Computed values

r2SCAN run on SrPd3Si (P4/nmm) finished: mean Bader charge (Sr) = 1.42 e, mean Bader charge (Pd) = -0.64 e, mean Bader charge (Si) = 0.52 e
r2SCAN run on tetragonal AuSn5P4 (I4/mmm) finished: energy of formation = -0.01 eV/atom
r2SCAN run on hexagonal Au6Ga2Al (P-62m) finished: nearest neighbours (Au–Ga) = 2.55 Å, nearest neighbours (Au–Al) = 2.64 Å
r2SCAN run on tetragonal CuAu6In2 (P42/mnm) finished: mean Bader charge (Cu) = 0.28 e, mean Bader charge (Au) = -0.35 e, mean Bader charge (In) = 0.91 e
r2SCAN+rVV10 run on orthorhombic Y4GeTe3 (Cmmm) finished: unscreened plasma energy of free electrons = 3.52 eV, least unscreened plasma energy over polarisations = 3.45 eV, lowest plasmon = 16.04 eV, sunlight absorbed by an opaque piece = 61 %, daylight through a 10 nm film = 49 %, width of hyperbolic range = 0.00 eV
r2SCAN run on orthorhombic Ir5PtAl6 (Cmmm) finished: interband ε2 (0.5 eV) = 34, interband ε2 (0.75 eV) = 26, interband ε2 (1 eV) = 20, interband ε2 (1.25 eV) = 16, interband ε2 (1.5 eV) = 14, interband ε2 (2 eV) = 11
HSE06 run on triclinic TeO2 (P-1) finished: calculated least direct gap = 3.89 eV, calculated band gap with spin-orbit coupling = 3.71 eV, calculated least direct gap with spin-orbit coupling = 3.85 eV; vs measured: TeO2 (alpha-TeO2 (paratellurite), P41212): smallest direct gap 3.79 eV (powder, diffuse reflectance spectroscopy); TeO2 (α, P41212): optical gap 3.75 eV
r2SCAN run on monoclinic K2Mg(SeO4)2·6H2O (P21/c) finished: elastic constant (C44) = 9.5 GPa, elastic constant (C55) = 16.1 GPa, elastic constant (C66) = 8.5 GPa, elastic constant (C15) = -2.8 GPa, elastic constant (C25) = 0.2 GPa, elastic constant (C35) = 1.0 GPa